DFT results

## Rb2Pb3O7 (rubidium lead oxide) (P31m)
r2SCAN+rVV10 results
E_form: -1.10 eV/atom

## Y-Os compound YOs2 (Fd-3m)
DFT-PBE results
E_form: -0.26 eV/atom
lab value: YOs2 (P63/mmc): formation enthalpy -74.4 kJ/mol (powder, direct synthesis calorimetry at 1473 K)

## TlTaO3 (R3m)
DFT (r2SCAN) results
E_form: -2.39 eV/atom

## W-Ni-Be compound W2Ni6Be3 (I4/mmm)
DFT (r2SCAN) results
E_form: -0.22 eV/atom

## LiMg2GaSe4 (I-4)
hybrid DFT (HSE06) results
E_form: -1.22 eV/atom

## La2PoI2 (P-3m1)
r2SCAN+rVV10 results
E_form: -1.56 eV/atom

## NaRh2As2 (I4/mmm)
r2SCAN+rVV10 results
E_form: -0.59 eV/atom

## NiBe7C2 (nickel beryllium carbide) (I4/mmm)
DFT (r2SCAN) results
E_form: -0.25 eV/atom

## CaTm2O4 (calcium thulium oxide) (Pnma)
hybrid DFT (HSE06) results
E_form: -3.52 eV/atom

## NaTbHf2O6 (Imm2)
DFT (r2SCAN) results
E_form: -3.54 eV/atom

## Rb2LiCuCl4 (Fddd)
DFT-PBE results
E_form: -1.56 eV/atom

## RbFeF3 (rubidium iron fluoride) (C2/c)
r2SCAN+U results
E_form: -2.69 eV/atom